First-principles data

crystal; space group; case; theory; remark; result; experiment
δ-FeSe; -; -; HSE06; -; computed band gap 0.6 eV; -
Au2RuO3; P-31m; -; r2SCAN; -; "ρ_calc 10.83 g/cm3; crystal binding energy relative to isolated atoms 4.10 eV per atom; D(EF) 0.227 per eV per atom"; -
tetragonal Mn2AlGe2; P4/nmm, #129; -; r2SCAN; -; volume per atom 16 Å3/atom; -
triclinic Rb4NaGeO3(NH)(NH2); P-1, #2; -; B3LYP; -; "computed smallest direct band-gap energy Eg,dir 3.20 eV; ρ_calc 3.19 g/cm3"; -
Ba2Sc2Se5; C2/m; -; r2SCAN; -; "ρ_calc 4.99 g/cm3; ΔE vs. competing phases 79 meV/atom; crystal binding energy relative to isolated atoms 4.86 eV per atom"; -
monoclinic BiGaZrO5; P21/c, #14; -; r2SCAN+rVV10; -; magnetic moment 0.0 μB per atom; -
hexagonal Mn3SiB; P-6m2, #187; -; r2SCAN; -; volume per atom 12 Å3/atom; -
orthorhombic Cu3Ga; Pmmn, #59; spin polarization neglected; r2SCAN; -; heat of formation -0.1 eV per atom; -
cubic BaRuO3; -; -; r2SCAN; -; magnetic moment 0.4 μB per atom; saturation moment per atom 0.16 μB (3C cubic perovskite)
hexagonal FeRu4Si; P-6m2, #187; -; r2SCAN; -; heat of formation 0.0 eV per atom; -
SiI3; R-3; -; diffusion Monte Carlo on cohesion (with LDA's fixed nodes); -; E_coh (DMC) 2.57 eV per atom; -
orthorhombic In3C2; Pmmm, #47; -; r2SCAN; -; heat of formation 0.1 eV per atom; -
rhombohedral MgFeInO4; R3m, #160; -; r2SCAN+U; -; "elastic shear modulus 63 GPa; tensile modulus 167 GPa"; -
orthorhombic Sr7Cu4Tc6O21; Fmmm, #69; -; r2SCAN+U; -; "maximum local moment m_max 1.44 μ_B; saturation magnetic polarisation Js 0.00 T; absolute value of the spin polarization at EF 0.00 %; energy by which FM order is favored over the best competing order -367.5 meV per magnetic atom"; -
LaYIrO5; C2/m; -; r2SCAN+rVV10; without spin-orbit coupling; computed band gap 0.0 eV; -
monoclinic Ni2InAlO5; C2/m, #12; -; r2SCAN+U; the magnetic order is undecided; "maximum local moment m_max 1.69 μ_B; saturation magnetic polarisation Js 0.12 T; energy by which FM order is favored over the best competing order -45 meV per magnetic atom"; -
monoclinic HfTiSbSe6; C2/m, #12; -; r2SCAN+rVV10; -; volume per atom 25 Å3/atom; -
2H-WSeS; -; -; AFQMC on cohesion (against r2SCAN+rVV10); -; cohesive energy correction ΔE_coh from AFQMC 0.15 eV per atom; -
hexagonal TiWFe3Be; P63mc, #186; -; PBEsol; -; "elastic shear modulus 109 GPa; tensile modulus 282 GPa"; -
triclinic NaBaAlWO6; P1, #1; -; HSE06; -; computed band gap 4.8 eV; -
triclinic NiPtGeO5; P-1, #2; -; r2SCAN+U; -; energy by which FM order is favored over the best competing order -2.8 meV per magnetic atom; -
trigonal K2Na4PI3; P-3m1, #164; -; r2SCAN; -; "ρ_calc 2.65 g/cm3; ΔE vs. competing phases 22 meV/atom; crystal binding energy relative to isolated atoms 2.46 eV per atom"; -
orthorhombic SnO2(N2O4); Pca21, #29; -; r2SCAN+rVV10; -; "ρ_calc 3.69 g/cm3; ΔE vs. competing phases 78 meV/atom; crystal binding energy relative to isolated atoms 4.08 eV per atom"; -
hexagonal U2Ni3Ir; P63/mmc, #194; -; the learned potential PET-OMATPES, at its own relaxed structure and not DFT's; -; "equilibrium volume predicted by a machine-learned interatomic potential 15.22 Å3/atom; formation energy ΔEf with structures relaxed and evaluated by a machine-learned interatomic potential -0.356 eV per atom; ΔE_MLIP vs. competing phases (all phases MLIP-relaxed) 44 meV/atom"; -
monoclinic V3PdSb3; P21/c, #14; -; r2SCAN+rVV10; -; "ρ_calc 7.77 g/cm3; ΔE vs. competing phases 24 meV/atom; crystal binding energy relative to isolated atoms 4.25 eV per atom; D(EF) 0.45 per eV per atom"; -
PaNi; I213; -; r2SCAN; -; volume per atom 17 Å3/atom; -
Zn5B12Sb11; P1; no spin; r2SCAN+rVV10; -; "ρ_calc 5.85 g/cm3; crystal binding energy relative to isolated atoms 4.05 eV per atom; D(EF) 0.052 per eV per atom"; -
tetragonal PH4Br; P4/nmm, #129; -; r2SCAN+rVV10; -; K0 21 GPa; -
orthorhombic La2Co4Cu5Ag; Pmmm, #47; -; r2SCAN; -; "pressure derivative of the highest zone-centre vibrational frequency 4.87 cm⁻¹ per GPa; Grüneisen constant of the highest-wavenumber vibration at the Brillouin zone centre 1.97; pressure derivative of the highest Raman-active phonon frequency 4.70 cm⁻¹ per GPa; lowest mode Grüneisen parameter among Γ-point phonons above 50 cm⁻¹ 0.82; hydrostatic bulk modulus 109 GPa; highest zone-centre vibrational wavenumber excluding the longitudinal-optical (LO) shift 269 1/cm"; -
orthorhombic MgSc2TaS6; Imma, #74; -; r2SCAN; -; "ρ_calc 3.77 g/cm3; ΔE vs. competing phases 38 meV/atom; crystal binding energy relative to isolated atoms 5.31 eV per atom"; -
monoclinic Sr5VSb4; C2, #5; -; r2SCAN; the magnetic order is undecided; magnetic moment 0.1 μB per atom; -
orthorhombic Cu2V2O7; Fdd2, #43; -; r2SCAN+U; -; "max. AM spin splitting 0.12 eV; average altermagnetic spin splitting 0.018 eV; energy of the lowest non-altermagnetic order relative to the lowest altermagnetic order 2.2 meV per magnetic atom"; -